| compound | space group | case | theory | remark | result | measured |
|---|---|---|---|---|---|---|
| β-SeO2 | No. 26 | -0.8% biaxial strain in the (001) plane | PET-OMat-S+D3(BJ) (machine-learned potential) | - | volume 14.5 Å³/atom | unstrained SeO2 (P42/mbc): volume 14.65 Å³/atom (173 K, diffraction) |
| TiPt5P | No. 123 | +2.25% shear strain between [110] and [001] | PBEsol | - | lowest optical phonon at the zone centre (negative if imaginary) 72.63 cm⁻¹ | - |
| WPt2Co | No. 65 | - | SevenNet-l3i5 (machine-learned potential) | - | highest zone-centre vibration of the computed cell 183.5 cm⁻¹ | - |
| CuHfSn | No. 186 | - | SCAN | - | density of states within about 0.2 eV of the Fermi level 0.320 states/eV per atom | - |
| Sr2Cr3As2O2 | No. 119 | - | r2SCAN | without LO-TO splitting | top optical phonon 468 cm-1 | - |
| ordered Hg0.8Zn0.2S0.4Se0.6 | No. 44 | - | PBEsol | without LO-TO splitting | top optical phonon 294 cm-1 | - |
| Li3Nb3FeOs2Sn3 | No. 44 | - | PBEsol | - | shear modulus (Hill average) 80.18 GPa; Young's modulus (Hill average) 208.1 GPa; highest zone-centre vibration of the computed cell 446.3 cm⁻¹; energy of mixing from LiNbFeSn and LiNbOsSn in the F-43m structure 4.207 meV/atom; Poisson's ratio (Hill average) 0.298; longitudinal speed of sound in a polycrystal 5.277 km/s | - |
| ScSO | No. 64 | - | r2SCAN | - | density 3.660 g/cm³; mean distance to the nearest neighbour 2.075 Å; lattice constant a 11.64 Å; lattice constant b 5.399 Å; lattice constant c 5.372 Å; mean distance from the Sc site to its 4 nearest neighbours 2.131 Å | - |
| ordered Mg0.5Zn0.5S0.5Se0.5 | No. 160 | - | LDA | - | calculated smallest direct gap 1.992 eV | - |
| Tl2ZnF4 | No. 139 | - | EV93 | - | mean electronic relative permittivity 3.313; long-wavelength refractive index (mean over directions) 1.820; birefringence (extraordinary less ordinary index) -0.010 | - |
| NiRu3 | No. 12 | - | r2SCAN | without LO-TO splitting | top optical phonon 230 cm-1 | - |
| ordered Ba0.8Ca0.2Te | No. 139 | - | HSE06 | without LO-TO splitting | top optical phonon 165 cm-1 | - |